Calculated properties

## Pt1 S1 Se5 Sn2 (Cm)
r2SCAN+D3(BJ) results
formation energy: -0.46 eV per atom

## In1 Ti5 (Cmmm)
mBEEF results
electronic density of states near the Fermi level (within about 0.2 eV): 1.310 states/eV per atom

## Pb2 S1 Te1 (P4/mmm)
DFT-r2SCAN results
calculated energy band gap: 0.29 eV

## Ni1 Ta5 (Cmmm)
EAM (force field) results
bulk modulus B: 161 GPa

## potassium tantalate (KTaO₃) (Pm3̄m)
DFT-r2SCAN results
mean atomic volume: 12.8 Å^3/atom
experiment: volume 12.69 Å³/atom (298 K, diffraction)

## K3Mg2F7 (I4/mmm), -2% biaxial strain in the (001) plane
LAK results
calculated minimum direct energy gap: 7.820 eV

## Ag1 Sc2 (I4/mmm)
MACE-MPA-0 (machine-learned potential) results
G_Hill: 26.62 GPa
Young's modulus (Voigt–Reuss–Hill average): 68.68 GPa
c11: 82.35 GPa
c12: 32.49 GPa
c13: 47.65 GPa
c33: 69.87 GPa

## C14H16Cu2N8S4 (P-1), at 1 GPa
rVV10 results
largest on-site spin moment: 0.449 μ_B

## Rh3Ni3Cu (Cm)
DFT-r2SCAN results
formation energy: 0.04 eV per atom

## O2 Sm1 (C2/m)
DFT-PBEsol results
electronic density of states near the Fermi level (within about 0.4 eV): 2.092 states/eV per atom
near-E_F spin polarization: 100 %
largest on-site spin moment: 5.007 μ_B

## Al1 Ir1 Mg1 Ti1 (F4̄3m)
N12 results
c44: 117.4 GPa
ν_VRH: 0.284
isotropic aggregate V_P: 5.556 km s⁻¹
v_t (polycrystal): 3.052 km s⁻¹
Debye temperature from elastic wave velocities: 412.8 K

## Al2 As2 Ga2 In1 Sb3 (Cm)
SevenNet-l3i5 (machine-learned potential) results
G_Hill: 20.54 GPa
Young's modulus (Voigt–Reuss–Hill average): 53.88 GPa
ν_VRH: 0.311
H_V (empirical estimate): 3.102 GPa
isotropic aggregate V_P: 3.954 km s⁻¹
v_t (polycrystal): 2.069 km s⁻¹

## Pd2AuAgSn4 (P-3m1), +1.5% uniaxial strain along [0001], other dimensions held
DFT-PBEsol results
remark: doubtful
strain energy per atom: 1.851 meV/atom

## IrNiPd4 (Amm2)
BLYP results
electronic density of states near the Fermi level (within about 0.2 eV): 1.826 states/eV per atom
near-E_F spin polarization: -37.25 %
largest on-site spin moment: 0.934 μ_B

## bismuth telluride (Bi₂Te₃) (R3̄m), pressurized to 1 GPa
PET-OMAD-S (machine-learned potential) results
mean atomic volume: 31.4 Å^3/atom
experiment: Bi2Te3 (R-3m) at ambient pressure: volume 33.95 Å³/atom (diffraction)

## VPd6Au2 (C2/m), +1.5% shear strain between [001] and [010]
DFT-r2SCAN results
average distance from each atom to its closest neighbor: 2.736 Å
shortest V nearest-neighbour distance: 2.717 Å
longest V–neighbour distance in the first coordination sphere: 2.812 Å

## As (P42/mnm)
PBEsol+D3 results
calculated energy band gap: 0.00 eV
experiment: As (grey amorphous): band gap 1.2 eV (300 K)

## Br1 Cd1 Cl2 Cs1 (P4/mmm)
r2SCAN+SOC results
calculated minimum direct energy gap: 2.227 eV

## Ag1 B2 F8 Ni1 (P3̄m1)
DFT-PBEsol results
formation energy: -2.12 eV per atom

## AlB2-type CrB2 (P6/mmm), +3% biaxial strain in the (0001) plane
LDA (VWN) results
net spin moment: 0.00 μB per atom

## In3AsSb2 (P-3m1), P3m1 order with 17% unlike pairs
DFT-HSE06 results
remark: doubtful: it includes the strain energy of another functional's geometry
formation energy: -0.03 eV per atom

## La1 Se4 Sr3 (Cmmm)
MS-B86bl results
electronic density of states near the Fermi level (within about 0.2 eV): 0.295 states/eV per atom

## C20H17N3O3 (P1)
rVV10 results
mean atomic volume: 9.5 Å^3/atom
experiment: volume 10.45 Å³/atom (293 K, diffraction)

## Cr1 Ta11 (Cmmm), (100) in-plane biaxial strain of +1.6%
DFT-r2SCAN results
mean atomic volume: 17.8 Å^3/atom